DFT results

- Mg5CdZn2O8 [P4/mmm], at 5 GPa: r²SCAN V/N 9.8 Å³ per atom
- powellite (calcium molybdate), -1.5% uniaxial strain along [110]: PET-OMAD-S (machine-learned potential) V/N 12.7 Å³ per atom [experiment: unstrained CaMoO4 (I41/a): volume 12.99 Å³/atom (298 K, diffraction)]
- PbZrO3 [R3c]: GGA-PBEsol (remark: doubtful) V/N 14.2 Å³ per atom [experiment: PbZrO3 (Pbam): volume 14.27 Å³/atom (100 K, diffraction)]
- BaCo2Ge2 [I4/mmm]: LDA+U V/N 18.4 Å³ per atom
- Pb2Sb2O4BrCl [Amm2, #38]: BEEF-vdW V/N 20.7 Å³ per atom
- calcium telluride [F-43m, #216]: HSE06 V/N 44.6 Å³ per atom [experiment: CaTe (Fm-3m): volume 31.93 Å³/atom (diffraction)]
- HgMg3SeTe3 [P3m1, #156]: LDA V/N 31.6 Å³ per atom
- Bi4Se4I3Br [Cm, #8]: rVV10 V/N 35.3 Å³ per atom